Within PBEsol, orthorhombic Sn₃Ge₂C₃ (space group Cmm2, orthorhombic) is found to have a volume of 18 Å³/atom.

Within LDA, the (11-20) surface of NaSbTe2 (space group R-3m) (6.5 Å film) is found to have an ionization energy of 4.6 eV.

Within optB88-vdW, a Cu-for-Zn substitution (Cu_Zn) in C15 HfZn₂ (doped with 25% copper) is found to have a density of states within about 0.4 eV of the Fermi level of 0.988 states/eV per atom.

The (010) face of orthorhombic Mo₃Al (space group Immm, orthorhombic) (4.4 Å thick film) was studied in LDA (remark: doubtful: it includes the strain energy of another functional's geometry), where its surface energy equals 2.7 J/m2.

Within PBEsol, FeNiB2 (space group Pmn21) is found to have a volume of 8 Å³/atom.

A neutral vacant Si site (Va_Si) (site 2 of 2) in monoclinic GeSi₂N₄ (space group P2₁/m, monoclinic) (supercell of 28 atoms) was studied in SCAN, where its net spin moment of the cell equals 4 μB and its largest spin moment on one atom equals 0.721 μB.

Within PBEsol, the (010) face of orthorhombic HfTa₃ (space group Cmmm, orthorhombic) (7.1 Å thick film) is found to have a density of states within about 0.2 eV of the Fermi level of 1.564 states/eV per atom.

Within PBEsol, the (11-20) surface of GaAlO3 (space group R3c) (9.8 Å film) is found to have a mean distance to the nearest neighbour of 1.858 Å, a distance between the film's outermost nuclei of 9.342 Å and a shortest distance between two atoms of 1.759 Å.

rhombohedral CoTiO₃ (space group R3̄, rhombohedral) was studied in PBEsol, where its volume equals 10 Å³/atom. Measurements on it find a volume of 10.31 Å³/atom (diffraction).

The (100) face of orthorhombic Ga₂AlAsSb₂ (space group Imm2, orthorhombic) (6.4 Å thick film) was studied in PBE, where its mean distance to the nearest neighbour equals 2.590 Å, its distance between the film's outermost nuclei equals 4.937 Å and its shortest distance between two atoms equals 2.472 Å.

Within PBE, rhombohedral In₂Al₃As₄Sb (space group R3m, rhombohedral) is found to have an energy of formation of -0.3 eV/atom.

Within PBEsol, the (110) face of orthorhombic YVSi₂ (space group Pmc2₁, orthorhombic) (9.2 Å thick film) is found to have a density of states within about 0.2 eV of the Fermi level of 0.875 states/eV per atom.

monoclinic Co₂Al₅ (space group C2/m, monoclinic) was studied in PBE, where its density of states within about 0.4 eV of the Fermi level equals 0.413 states/eV per atom.

The (100) surface of IrPdGe (space group P4/nmm) (5.7 Å film) was studied in RPBE, where its work function equals 4.6 eV.

Within PBE, trigonal Ni₂In₃ (space group P3̄m1, trigonal) (remark: doubtful: it includes the strain energy of another functional's geometry) is found to have an energy of formation of -0.2 eV/atom. Experimentally, it has a formation enthalpy of -104 kJ/mol (at 298 K).

orthorhombic Cs₂SnBr₂ClI₃ (space group Fmm2, orthorhombic) was studied in PBE, where its volume equals 44 Å³/atom.

The (110) face of zinc-blende SiGe (space group F4̄3m, cubic) (H-passivated thin film, t = 7.8 Å) was studied in PBE0@PBE, where its ionization energy equals 5.2 eV.

Within r2SCAN+D3(BJ), a 2D sheet of monoclinic MoReS₃Se (space group Pm, monoclinic) (3-layer-thick film) is found to have a cleavage energy of 0.5 J/m2.

A 2D sheet of tetragonal BiOBr (number of layers: 1) was studied in HSE06@PBE, where its theoretical smallest direct gap equals 4.023 eV. Experimentally, bulk BiOBr (P4/nmm) has a smallest direct gap of 3.0 eV (293 K, optical absorption).

tetragonal ZnCdO₂ (space group P4̄m2, tetragonal) was studied in PBEsol, where its volume equals 14 Å³/atom.

orthorhombic WMoO₆ (space group Pmn2₁, orthorhombic) was studied in PBE (remark: doubtful: it includes the strain energy of another functional's geometry), where its energy of formation equals -2.0 eV/atom.

monoclinic KSb (space group P2₁/c, monoclinic) was studied in HSE06@PBE, where its theoretical band gap equals 1.1 eV. Measurements on it find a band gap of 0.9 eV.

Within HSE06@PBE, a thin film exposing the (0001) face of Si₃N₄ (around 7 Å in thickness) is found to have an electron affinity of 3.3 eV.

A Zn-for-Al substitution (Zn_Al) in tetragonal Al₂PSb (space group P4̄m2, tetragonal) (1 out of 16) was studied in LDA (remark: doubtful: it includes the strain energy of another functional's geometry), where its substitution energy equals 1.0 eV.

The (100) face of orthorhombic MgZnO₂ (space group Pmn2₁, orthorhombic) (8.3 Å thick film) was studied in PBE+D3(BJ), where its ionization energy equals 5.6 eV.

The (001) surface of diamond-cubic Ge (space group Fd-3m) (8.5 Å film, hydrogen-capped) was studied in PBE, where its theoretical smallest direct gap equals 1.236 eV.

The (112̄0) face of trigonal SrAlGeH (space group P3m1, trigonal) (6.4 Å thick film) was studied in optB88-vdW (remark: doubtful: it includes the strain energy of another functional's geometry), where its surface energy equals 1.0 J/m2.

Within SevenNet-0 (machine-learned potential), In2TeS (space group Pmn21) is found to have a lowest optical phonon at the zone centre (negative if imaginary) of 25.52 cm⁻¹.

monoclinic Ta₂Nb₂As₄SbP₃ (space group Cm, monoclinic) was studied in PET-OMat-S (machine-learned potential), where its bulk modulus equals 121 GPa.

Within PBE, a Zn-for-Al substitution (Zn_Al) in cubic CsAlO₂ (space group Fd3̄m, cubic) (1 out of 8) is found to have a lattice constant a of 8.259 Å, a mean distance from the doped site to its 4 nearest neighbours of 1.953 Å and a change in volume per atom of 1.927 %.

Within rev-vdW-DF2, In substituting for Pt (next to 3 S, 1 Se and 2 Te) in Pt3TeS3Se2 (space group Cm) (1 in 9) is found to have a substitution energy of 0.2 eV.

Within rigid-ion Morse (force field), tetragonal Zr₂SnGeO₈ (space group I4̄2m, tetragonal) is found to have a volume of 11 Å³/atom.